First-principles data

Crystal  Symmetry  Case  Method  Remark  Result  experimental value
YSc2Al2N5 (yttrium scandium aluminum nitride)  R3m, rhombohedral  +1.5% biaxial strain parallel to (10-10)  PBE  -  calculated direct gap Eg,dir 1.065 eV  -
CsCeO2 (cesium cerium oxide)  P4/mmm, tetragonal  under uniaxial strain of -1% in the [001] direction  PBE  -  total magnetic moment per atom 0.21 μ_B/atom  -
GeSi3O8  P321, trigonal  P321 configuration, 12% heteroatomic pairs  TPSS  -  calculated E_gap 4.28 eV  -
Ta2W3CN4  P-6m2, hexagonal  (11-20)-plane biaxial strain: +2%, cell clamped out of plane  PET-OMat-S (machine-learned potential)  -  energy relative to the unstrained structure 20.68 meV per atom; mean biaxial stress (tension positive) 14.83 GPa  -
wurtzite AlSb  -  -  WC  doubtful: it includes the strain energy of another functional's geometry  ΔE relative to the ZB phase 3.18 meV per atom  -
Ba2OS  R-3m, rhombohedral  +1% biaxial strain parallel to (0001)  PBE+D3(BJ)  -  energy relative to the unstrained structure 1.612 meV per atom; mean biaxial stress (tension positive) 0.944 GPa  -
AlBN2  Amm2, orthorhombic  -  PET-OMAD-S (machine-learned potential)  doubtful: it includes the strain energy of another functional's geometry  formation energy per atom -0.85 eV per atom  -
Sr2NbTiO6  P4/mmm  +0.8% uniaxial strain along [001]  PET-MAD-S 1.6 (machine-learned potential)  -  cell volume per atom 12.6 Å³/atom  -
AuBS2  I-42d  on the lattice of AgBS2  HSE06@PBE  -  calculated direct gap Eg,dir 2.528 eV  -
MgCdZn2Te4 (magnesium cadmium zinc telluride)  Pm, monoclinic  -  PBEsol  -  polycrystalline transverse sound velocity 1.798 km/s; Debye temperature derived from elastic moduli 191.5 K  -
intermetallic NiMn  R-3m, rhombohedral  -  LDA  -  cell volume per atom 10.0 Å³/atom  NiMn (P4/mmm): volume = 11.89 Å³/atom (diffraction)
NaCl-type TmP  -  -  PET-OMat-S (machine-learned potential)  -  cell volume per atom 21.8 Å³/atom  -